First-principles data

HSE06@PBE gives InAuS3 (C2/c) (+2.4% biaxial strain in the (100) plane, other dimensions held) a computed E<sub>g</sub>^dir of 1.439 eV.
DFT-PBEsol gives Zn2SSe (P3m1) a computed E<sub>g</sub>^dir of 1.437 eV.
DFT-HSE06 gives Cd<sub>7</sub>Se<sub>2</sub>Te<sub>5</sub> (R3m, no. 160) a computed E<sub>g</sub>^dir of 1.072 eV. Experimentally, Cd7Se2Te5 (alloy, F-43m) has a band gap of 1.39 eV (film, 295 K, band-edge).
GW (G0W0 from LDA) predicts that cubic perovskite cesium lead tribromide has a computed E<sub>g</sub>^dir of 2.482 eV.
HSE06@PBE predicts that Sr4As2O (I4/mmm) has a computed E<sub>g</sub>^dir of 2.050 eV.
PBE+D3(BJ) predicts that demicheleite-(I) (BiSI) (Pnma) (+3% uniaxial strain along [010], other dimensions held) has a computed E<sub>g</sub>^dir of 1.726 eV. In the lab, unstrained BiSI (Pnma) shows a smallest direct gap of 1.63 eV (room-temperature photoluminescence peak).
HSE06@PBE gives Hf<sub>3</sub>SnO<sub>8</sub> (P-4m2, no. 115) a computed E<sub>g</sub>^dir of 4.254 eV.
DFT-r2SCAN gives copper(I) oxide (Pn-3m, no. 224) (+1.5% biaxial strain in the (001) plane) a computed E<sub>g</sub>^dir of 0.746 eV. Experimentally, unstrained Cu2O (cuprite, Pn-3m) has a band gap of 2.0 eV.
GLLB-SC predicts that Tl<sub>3</sub>NSe<sub>3</sub> (R3m, no. 160) has a computed E<sub>g</sub>^dir of 0.669 eV.
DFT (LDA) predicts that MgPbO<sub>2</sub> (P4mm, no. 99) has a computed E<sub>g</sub>^dir of 1.946 eV.
RPBE predicts that YAlN<sub>2</sub> (P3m1, no. 156) has a computed E<sub>g</sub>^dir of 2.330 eV.
DFT-HSE06 gives mercury(I) bromide (I4/mmm, no. 139) a computed E<sub>g</sub>^dir of 3.387 eV.
PBE0 predicts that CsCuO (Cmcm, no. 63) has a computed E<sub>g</sub>^dir of 3.035 eV.
HSE06@PBE gives InGaAl4N6 (Cm) (-3% biaxial strain in the (010) plane, other dimensions held) a computed E<sub>g</sub>^dir of 3.865 eV.
DFT-PBE predicts that Ge<sub>2</sub>STe (R3m, no. 160) (+1.5% biaxial strain in the (10-10) plane, other dimensions held) has a computed E<sub>g</sub>^dir of 0.691 eV.
PBE0@PBE predicts that SnHfO<sub>4</sub> (Cmmm, no. 65) has a computed E<sub>g</sub>^dir of 4.895 eV.
DFT-PBE predicts that wurtzite aluminum antimonide has a computed E<sub>g</sub>^dir of 0.930 eV. Measurements on AlSb (F-43m) find a smallest direct gap of 2.22 eV (single crystal, 300 K, p-type, electroreflectance).
DFT-PBEsol gives CsAuSe (Cmcm, no. 63) (+0.75% biaxial strain in the (001) plane) a computed E<sub>g</sub>^dir of 1.852 eV.
HSEsol predicts that zinc-blende germanium carbide (F-43m, no. 216) has a computed E<sub>g</sub>^dir of 4.565 eV.
GW (G0W0 from LDA) predicts that SnSiO<sub>4</sub> (Cmmm, no. 65) (+6.75% shear strain between [100] and [010]) has a computed E<sub>g</sub>^dir of 4.318 eV.
DFT-PBE predicts that Hf<sub>2</sub>Zr<sub>3</sub>O<sub>10</sub> (R-3m, no. 166) has a computed E<sub>g</sub>^dir of 3.660 eV.
TPSS predicts that VCoSi (F-43m, no. 216) (+3% biaxial strain in the (001) plane, other dimensions held) has a computed E<sub>g</sub>^dir of 0.993 eV.
DFT-PBEsol predicts that TaNbO<sub>5</sub> (P2<sub>1</sub>/m, no. 11) (-4.5% biaxial strain in the (001) plane, other dimensions held) has a computed E<sub>g</sub>^dir of 2.302 eV.
DFT-HSE06 gives Sr<sub>2</sub>ZrTiO<sub>6</sub> (I4/m, no. 87) a computed E<sub>g</sub>^dir of 4.277 eV.
DFT-PBE predicts that HfSi<sub>7</sub>C<sub>8</sub> (P3m1, no. 156) has a computed E<sub>g</sub>^dir of 1.420 eV.
DFT-r2SCAN gives BaCdAsF (P4/nmm, no. 129) a computed E<sub>g</sub>^dir of 1.305 eV.
GW (G0W0 from PBEsol) gives HfTiSi<sub>2</sub>O<sub>8</sub> (I-4m2, no. 119) (+2.4% biaxial strain in the (001) plane) a computed E<sub>g</sub>^dir of 4.378 eV.
DFT-PBE gives PdZnP4 (Pc) (-2% uniaxial strain along [001]) a computed E<sub>g</sub>^dir of 0.810 eV.
HSE06@PBE gives gamma-gallium(II) selenide (+3% biaxial strain in the (0001) plane) a computed E<sub>g</sub>^dir of 0.700 eV. As measured, unstrained GaSe (R3m) has a band gap of 2.0 eV.
GLLB-SC gives NbCoPb (F-43m) (+1.5% biaxial strain in the (110) plane) a computed E<sub>g</sub>^dir of 1.336 eV.
RPBE gives InAl5N6 (P3m1) (+3.6% shear strain between [0001] and [11-20]) a computed E<sub>g</sub>^dir of 1.617 eV.
GW (G0W0 from PBEsol) gives B<sub>3</sub>P<sub>2</sub>As (P3m1, no. 156) a computed E<sub>g</sub>^dir of 3.418 eV.